LDA (VWN) predicts that Rh₂Ti (Cmmm) ((001) in-plane biaxial strain of -0.5%) has a calculated E_g of 0.0 eV.

HSE06 hybrid DFT predicts that TaMo2Pt (Ama2) has a near-Fermi-level density of states (DOS, window half-width ≈ 0.2 eV) of 0.672 states/eV per atom.

AM05 gives RuTiAl (I4mm) a near-Fermi-level density of states (DOS, window half-width ≈ 0.2 eV) of 1.120 states/eV per atom, a mean magnitude of the group velocity on the Fermi surface of 1.774 10⁵ m/s, a DOS spin polarization near E_F of -2.94 % and a largest atomic spin magnetic moment of 0.333 Bohr magnetons.

r2SCAN+D3(BJ)-ATM gives CuO₂P (I-42d) a near-Fermi-level density of states (DOS, window half-width ≈ 0.2 eV) of 0.378 states/eV per atom.

r2SCAN+SOC predicts that CuMg₂Pt (Cmmm) (fixed Mg₂PtPd cell) (remark: doubtful) has a mean magnitude of the group velocity on the Fermi surface of 8.379 10⁵ m/s.

DD-PBE0 predicts that Cs₂HIRb₂Te (Imm2) has a calculated E_g of 3.8 eV.

r2SCAN+D3(BJ)-ATM predicts that Ba₂InO₆Ru (Fm-3m) ((111) in-plane biaxial strain of +1.5%) (remark: not the ground state) has a cell volume per atom of 14 Å³ per atom. In the lab, unstrained Ba2InO6Ru (P-3m1) shows a volume of 14.34 Å³/atom (diffraction).

r2SCAN meta-GGA gives Ga₄P₄SZn (R3m) ((11-20) biaxial strain, ε_∥ = +1.5%, ε_⊥ = 0) a strain-induced change in total energy of 5.777 meV/atom and a mean in-plane stress σ_∥ (positive = tensile) of 2.962 GPa.